First-principles data

Crystal & Symmetry & Case & experiment & Functional & Remark & Atomic volume [Å3/atom] \\
\hline
LaIn$_{2}$N$_{3}$ & P-3m1 & P3m1 order with 17% unlike pairs & - & r²SCAN+SOC & - & 14.5 \\
Ba$_{2}$InPO$_{6}$ & P4/mmm & - & - & PET-OMat-S (machine-learned potential) & - & 13.8 \\
ordered Sn$_{0.5}$Si$_{0.5}$O$_{2}$ & P2 & at 3 GPa & - & revPBE+D3(BJ) & - & 12.5 \\
GaB3N3P & Pmm2 & - & - & r²SCAN+D3(BJ) & - & 11.7 \\
ordered Hf$_{0.5}$Zr$_{0.5}$Se$_{2}$ & Pmmn & - & - & SevenNet-l3i5+D3(BJ) (machine-learned potential) & - & 23.5 \\
thortveitite-type indium germanate & C2/m & -1% uniaxial strain along [001] & unstrained In2Ge2O7 (C2/m): volume 12.73 Å³/atom (300 K, diffraction) & PBEsol & - & 13.0 \\
Fe$_{3}$Co$_{2}$Ni & Cmmm & +1.5% uniaxial strain along [100] & - & PBEsol & - & 11.0 \\
CuZn$_{7}$O$_{8}$ & Amm2 & - & - & MACE-MPA-0 (machine-learned potential) & - & 12.4 \\
AgInSn$_{2}$ & C2/m & - & - & PBE & - & 25.5 \\
MgZrH$_{3}$ & Cmcm & - & - & PBEsol & - & 10.3 \\
LiVNbO$_{4}$ & P4$_{3}$22 & - & - & PBE+U & - & 11.8 \\
CuPt-ordered InP$_{0.5}$As$_{0.5}$ & - & +0.5% uniaxial strain along [0001] & - & SCAN & - & 26.8 \\
chalcopyrite ZnGeP2 & I-42d & -1% biaxial strain in the (001) plane & unstrained ZnGeP2 (I-42d): volume 20.05 Å³/atom (diffraction) & PBE & - & 20.3 \\
NdVO$_{3}$ & Pm-3m & - & volume 11.77 Å³/atom (diffraction) & TPSS & doubtful & 11.5 \\
tin dioxide & P6$_{2}$22 & - & SnO2 (P42/mnm): volume 11.91 Å³/atom (diffraction) & PET-OMAD-S+D3(BJ) (machine-learned potential) & - & 22.1 \\
tin antimonide & P6/mmm & - & SnSb (Fm-3m): volume 28.79 Å³/atom (diffraction) & vdW-DF-cx & - & 27.7 \\
L12 AuPd3 & Pm-3m & - & - & PBEsol & - & 15.1 \\
Pb$_{4}$MoWCr$_{2}$O$_{12}$ & I4/mmm & - & - & MACE-MPA-0 (machine-learned potential) & not the ground state & 13.1 \\
Li2MgSi2O6 & R-3 & - & - & PBE & - & 10.5 \\
GePb$_{2}$ & P-3m1 & - & - & PBE & - & 36.8 \\
ZrAgSiAs & P4/nmm & - & - & PBEsol & - & 17.3 \\
HfSiC$_{2}$ & P6$_{3}$mc & P3m1 order with 50% unlike pairs & - & PBEsol & - & 12.9 \\
L12 FePt$_{3}$ & Pm-3m & - & volume 14.42 Å³/atom (diffraction) & LDA & not the ground state & 14.0 \\
TaW$_{3}$ & Pm-3n & - & - & EAM (force field) & - & 16.7 \\
MgCoO$_{2}$ & P3m1 & - & - & PBEsol & not the ground state & 11.5 \\
wurtzite magnesium oxide & - & - & MgO (Fm-3m): volume 9.44 Å³/atom (diffraction) & rSCAN & - & 11.8 \\
Sc4YN5 & R-3m & - & - & PBE & - & 12.2 \\
YScAlN$_{3}$ & P3m1 & - & - & PET-MAD-S 1.6+D3(BJ) (machine-learned potential) & - & 11.2 \\
ordered Hf$_{0.75}$Zr$_{0.25}$O$_{2}$ & Pmm2 & at 2 GPa & - & MACE-MPA-0+D3(BJ) (machine-learned potential) & - & 11.1 \\
BiSb$_{3}$Te$_{6}$ & Pm & -2% uniaxial strain along [010] & - & PBE+D3(BJ) & - & 31.8 \\
Ga$_{4}$SnO$_{8}$ & C2/m & - & - & GFN1-xTB (tight binding) & - & 11.5 \\
InGa3Se3S & P3m1 & - & - & SevenNet-l3i5+D3(BJ) (machine-learned potential) & - & 25.1 \\